Calculated properties

compound & space group & system & experiment & theory & remark & result \\
\hline
Sc6 Sn1 Te10 & R-3m & ε$_{biax}$ = +3% in the (0001) plane, all other strains zero & - & HSE06+D3 & doubtful: two programs disagree under rVV10 & energy relative to the unstrained cell 14.26 meV/atom \\
Al1 In2 P3 & C2/m & biaxial ε$_∥$ = +1.5%, (001) plane & - & r2SCAN & - & longest distance from P to its first shell of neighbours 2.811 Å; strain normal to the (001) plane -1.687 % \\
Al1 In4 P4 Sb1 & Imm2 & - & - & GAM & - & volume 27.0 Å³/atom \\
bcc Al & - & - & Al (Fm-3m): volume = 16.41 Å³/atom (diffraction) & OFR2 & - & volume 16.2 Å³/atom \\
Ga1 Li2 Pt2 & Immm & - & - & r2SCAN & - & density 10.03 g/cm³; mean distance to the nearest neighbour 2.538 Å; lattice constant a 3.902 Å; lattice constant b 5.545 Å; lattice constant c 7.249 Å; mean distance from the Li site to its 15 nearest neighbours 3.009 Å \\
Bi1 In2 Te1 & P4/mmm & - & - & HISS & without LO-TO splitting & top optical phonon 120 cm-1 \\
NiO & Fm-3m & spins alternating (111) planes & NiO (Fm-3m): ordered moment = 1.9 μB (for Ni) & HSEsol & - & largest spin moment on one atom 1.655 μB \\
Au2 Mn1 & I4/mmm & - & - & MACE-MPA-0 (machine-learned potential) & - & volume 17.3 Å³/atom \\
Ge5 Rh10 Sn1 & Pm & - & - & HSE06 & - & density of states within about 0.4 eV of the Fermi level 0.359 states/eV per atom \\
Ga1 Ge2 Ni9 & I4/mmm & I4/mmm atomic arrangement with 67% mixed pairs & - & r2SCAN & - & net moment 0.12 μB/atom \\
Cl5 Cs1 F1 Tc1 Tl1 & P4mm & - & - & r2SCAN & - & density of states within about 0.4 eV of the Fermi level 0.860 states/eV per atom; energy relative to the Imm2 order -10.80 meV/atom \\
Cs1 La1 O6 Ta2 & Fm-3m & - & - & AM05 & doubtful: it includes the strain energy of another functional's geometry & energy of formation -2.60 eV/atom \\
Co1 Pd7 Pt1 & Imm2 & NSP calculation & - & r2SCAN & - & calculated band gap 0.00 eV \\
S2 Sn1 Sr1 & Amm2 & - & - & PBEsol & - & lattice constant a 4.266 Å; lattice constant b 3.971 Å; lattice constant c 11.32 Å; density 4.683 g/cm³; mean distance to the nearest neighbour 2.708 Å; shortest distance from Sn to another atom 2.481 Å \\
Co1 V5 & Cmmm & - & - & v2-sregTM & - & density of states within about 0.2 eV of the Fermi level 0.945 states/eV per atom \\
Si10 Ta1 Ti2 V2 & I4/mmm & - & - & MACE-MPA-0 (machine-learned potential) & - & volume 13.4 Å³/atom \\